Cd3PSb [P3m1] (at 2 GPa) was studied in PBEsol, where its mean density of states in a window of roughly ±0.2 eV centred on E_F equals 0.272 states/eV per atom.

SnMgSe2 [P4/mmm, No. 123] was studied in PBE, where its mean density of states in a window of roughly ±0.2 eV centred on E_F equals 0.086 states/eV per atom, its shear modulus (VRH average) equals 30.07 GPa, its E_VRH equals 75.77 GPa, its C11 equals 91.08 GPa, its C12 equals 48.39 GPa and its C13 equals 19.22 GPa.

Within MACE-MPA-0 (machine-learned potential), PdRuGe2 [P2_1, No. 4] ((001) plane strained biaxially by -1.2%) is found to have a volume of 14.8 A^3/atom.

Within PBE, Sc2Ge2Te5 [P-3m1, No. 164] (under 2 GPa pressure) is found to have a m_e* of 0.43 m0.

Within revPBE+D3, Bi2Sb2S3Se3 [R3m, No. 160] (+1.5% axial strain in the [1-100] direction) is found to have a strain-induced change in total energy of 1.142 meV atom⁻¹ and an applied uniaxial stress (σ > 0 for tension) of 0.909 GPa.

Al4AsPTe3 [P-6m2, No. 187] was studied in PBE, where its mean density of states in a window of roughly ±0.2 eV centred on E_F equals 0.294 states/eV per atom.

Within optB88-vdW, VHfN2 [P-6m2, No. 187] is found to have a Debye temperature derived from elastic moduli of 569.7 K.

RuTaS4 [P2_1/c, No. 14] was studied in MACE-MPA-0 (machine-learned potential), where its volume equals 16.8 A^3/atom.

Within rigid-ion Morse (force field), tetragonal SrZrO3 [I4/mcm] (-1% uniaxial strain along [110]) is found to have a volume of 14.0 A^3/atom. In the lab, unstrained SrZrO3 (Pnma) shows a volume of 13.79 Å³/atom (diffraction).

Within PBE, a sheet of Bi2Sb4Se3Te6 (+1% biaxial strain in its plane) is found to have an ionization energy of 5.19 eV.

ordered Sc0.75In0.25N [P2_1/m, No. 11] was studied in mBJ, where its m_e* equals 0.55 m0.

WTiO5 [I4mm, No. 107] (lattice parameters set to SnWO5 values) was studied in TASK (remark: doubtful), where its m_e* equals 0.47 m0.

Ni2Fe3 [C2/m, No. 12] ((100) plane strained biaxially by +2.4%) was studied in PBEsol, where its magnetic moment per atom equals 1.78 Bohr magnetons per atom. In experiments on unstrained Fe0.6Ni0.4 (alloy, Fm-3m), the saturation moment per atom is 1.673 μB (5 K, SQUID magnetometry).

Li3SbS4 [I-43m] was studied in r2SCAN, where its volume equals 20.0 A^3/atom.

Within PBE, SnHgSTe [P4/mmm, No. 123] (under 1.5 GPa pressure) is found to have a volume of 26.5 A^3/atom.

WNb [Cmmm, No. 65] was studied in PET-MAD-S 1.6 (machine-learned potential), where its volume equals 16.9 A^3/atom.

NbHfO4 [R-3m, No. 166] ((0001) plane strained biaxially by -2%) was studied in PBEsol, where its mean density of states in a window of roughly ±0.2 eV centred on E_F equals 0.826 states/eV per atom, its strain-induced change in total energy equals 6.872 meV atom⁻¹ and its mean in-plane normal stress in the tension-positive convention equals -6.186 GPa.

Within SevenNet-0 (machine-learned potential), Ni2IrSi6 [P-3m1, No. 164] is found to have a shear modulus (VRH average) of 8.70 GPa, an E_VRH of 25.64 GPa, a C11 of 166.8 GPa, a C12 of 159.6 GPa, a C13 of 147.5 GPa and a C33 of 223.9 GPa.

CuMo2 [P-3m1, No. 164] was studied in PBEsol, where its formation energy from the elements equals 0.38 eV per atom.

Within rev-vdW-DF2, CuZnS2 [P4/nmm, No. 129] (under 2 GPa pressure) is found to have a mean density of states in a window of roughly ±0.2 eV centred on E_F of 0.393 states/eV per atom.

ordered Ge0.25Si0.75O2 [Pmmm, No. 47] ((001) plane strained biaxially by +0.8%) was studied in rigid-ion Morse (force field), where its strain-induced change in total energy equals 2.291 meV atom⁻¹ and its mean in-plane normal stress in the tension-positive convention equals 5.240 GPa.

A sheet of ZrSSe was studied in LDA (remark: doubtful), where its electron affinity (EA) equals 5.37 eV.

Mo3GeSi5 [Cm, No. 8] was studied in TPSS (remark: doubtful: it includes the strain energy of another functional's geometry), where its formation energy from the elements equals -0.50 eV per atom.

BN [Fmm2, No. 42] (-1% axial strain in the [001] direction) was studied in GFN1-xTB (tight binding), where its strain-induced change in total energy equals 2.253 meV atom⁻¹ and its applied uniaxial stress (σ > 0 for tension) equals -7.808 GPa.